* trigonal ordered AlTlS<sub>0.5</sub>Se<sub>1.5</sub> (space group P3m1), under biaxial strain of -1% in the (0001) plane: r2SCAN+SOC mean atomic volume 22.7 Å³/atom
* ZrCoNiSi2 (space group I-4m2), -1% uniaxial strain along [001]: DFT-r2SCAN mean atomic volume 13.5 Å³/atom
* tetragonal tungsten(VI) sulfide (space group P4/nmm): r2SCAN+rVV10 mean atomic volume 28.9 Å³/atom
* YCoAl5 (space group P4/mmm): MACE-MPA-0 (machine-learned potential) mean atomic volume 17.2 Å³/atom
* CaPbSSe (space group R3m): PET-OMAD-S (machine-learned potential) mean atomic volume 25.6 Å³/atom
* hexagonal molybdenum mononitride (space group P6<sub>3</sub>/mmc), under biaxial strain of +2.4% in the (10-10) plane: rMS-RPBEl mean atomic volume 10.4 Å³/atom; vs lab value: unstrained MoN (P63mc): volume 10.01 Å³/atom (diffraction)
* monoclinic ordered Rb<sub>0.5</sub>K<sub>1.5</sub>ZnAsH (space group Pm): DFT-PBEsol mean atomic volume 25.8 Å³/atom
* BaGa4Zn3 (space group P4/mmm): DFT-PBEsol mean atomic volume 19.7 Å³/atom
* ZnMnP (space group P4/nmm): DFT-HSE06 (remark: doubtful: it relaxed to a cell whose proportions differ from the given one's by over 8%) mean atomic volume 15.9 Å³/atom
* HfTaGaC (space group P-3m1), +0.5% biaxial strain in the (11-20) plane: PET-MAD-S 1.6 (machine-learned potential) mean atomic volume 15.3 Å³/atom
* gamma′-gallium monoselenide (space group R-3m): r2SCAN+D3(BJ) mean atomic volume 24.6 Å³/atom; vs lab value: GaSe (P63/mmc): volume 24.13 Å³/atom (diffraction)
* monoclinic Ag<sub>3</sub>CuNi (space group Cm): MACE-MPA-0 (machine-learned potential) mean atomic volume 15.4 Å³/atom
* rhombohedral ordered HgSe<sub>0.4</sub>Te<sub>0.6</sub> (space group R3m): optB88-vdW mean atomic volume 34.1 Å³/atom
* InAlB2SbP3 (space group Pmm2): PET-MAD-S 1.6 (machine-learned potential) mean atomic volume 18.4 Å³/atom
* wurtzite GaP (space group P63mc), +3% biaxial strain in the (11-20) plane: DFT-r2SCAN mean atomic volume 21.2 Å³/atom; vs lab value: unstrained GaP (F-43m): volume 20.24 Å³/atom (diffraction)
* trigonal AlSiCN (space group P3m1), under biaxial strain of +3% in the (11-20) plane: vdW-DF3-opt1 mean atomic volume 11.0 Å³/atom
* rhombohedral iridium (space group R-3m): TM mean atomic volume 14.1 Å³/atom; vs lab value: Ir (Fm-3m): volume 14.15 Å³/atom (diffraction)
* orthorhombic NbTiSi<sub>4</sub> (space group F222): PET-OMat-S (machine-learned potential) mean atomic volume 14.5 Å³/atom
* scheelite-type YVO4 (space group I41/a): DFT-r2SCAN mean atomic volume 11.8 Å³/atom; vs lab value: YVO4 (I41/amd): volume 13.28 Å³/atom (diffraction)
* orthorhombic WTa<sub>7</sub> (space group Cmmm): DFT (LDA) mean atomic volume 17.0 Å³/atom
* CuAlSn2O6 (space group R3), at 16 GPa: DFT (LDA) mean atomic volume 9.8 Å³/atom
* hexagonal ZnKAs (space group P-6m2): DFT-PBEsol mean atomic volume 25.8 Å³/atom; vs lab value: ZnKAs (P63/mmc): volume 26.43 Å³/atom (diffraction)
* monoclinic YSc<sub>5</sub>N<sub>6</sub> (space group P2/m): DFT-PBEsol mean atomic volume 11.7 Å³/atom
* monoclinic InNaMg<sub>2</sub>Se<sub>4</sub> (space group Cm): PET-MAD-S 1.6 (machine-learned potential) mean atomic volume 28.1 Å³/atom